Compound; Space group; System; Functional; Computed energy band gap [eV]; measured
SnGeS2; R-3m; -; mBJ; 0.00; -
tetragonal GaAlPSb; P-4m2; -; HSE; 1.03; -
orthorhombic BAl3P4; Amm2; -; GGA-PBEsol; 0.79; -
orthorhombic MoCo; Pnma; -; HSE; 0.00; -
trigonal Ga2TeS; P-3m1; ordered, space group P-3m1, 0% unlike pairs; GW (G₀W₀@r2SCAN); 1.83; -
monoclinic Ba2Bi2O5; P2_1/c; -; PBEsol0; 3.56; -
monoclinic Zr5PbSe8; C2/m; -; HSE; 0.00; -
tetragonal Hf3Ge2; P4/mbm; -; HSE; 0.00; band gap = 0 eV (metallic, no gap)
cubic K3SbO4; P-43n; under biaxial strain of -4.5% in the (001) plane, other dimensions fixed; GGA-PBEsol; 2.77; -
GeS2; P41212; -; HSE; 2.97; GeS2 (phase not stated): band gap = 3.4 eV
monoclinic Sc6AsP2Sb3; C2/m; -; HSE12s+SOC; 0.00; -
cubic Mn4FeRu3Ni4Ga4; P-43m; under uniaxial strain of +0.75% in the [111] direction; HSE; 0.00; -
tetragonal TaPd6Zn; P4/mmm; P = 9 GPa; HSE; 0.00; -
C12H8O4S4; C2221; -2.4% biaxial strain in the (001) plane; DFT-LDA; 1.29; -
hanawaltite (Hg7O3Cl2); -; -; HSE; 1.92; -
trigonal Mg4ZnHgAs4; P3m1; -; HSE; 0.63; -
monoclinic C7H4Br2O; P2_1/m; -; DFT-LDA; 1.78; -
α-nitrogen dioxide; -; -; CAM-B3LYP; 7.59; -
triclinic C4H8N10O8; P-1; -3% equibiaxial strain in (001); DD-r2SCANH; 5.28; -
monoclinic NbSBr2; C2; -; r2SCAN+rVV10; 1.10; -
AlB2-type molybdenum diboride; -; -3% equibiaxial strain in (11-20); HSE; 0.00; unstrained MoB2 (hexagonal, P6/mmm): band gap = 0 eV (metallic, no gap)
SiS; Imma; -; r2SCAN+D3(BJ); 0.40; -
monoclinic KRbCd2Ir2Cl12; C2; under uniaxial strain of +2% in the [100] direction; WC; 2.16; -
monoclinic tetrafluoroethylene; P2_1/c; P = 6 GPa; HSE06+D3; 6.99; -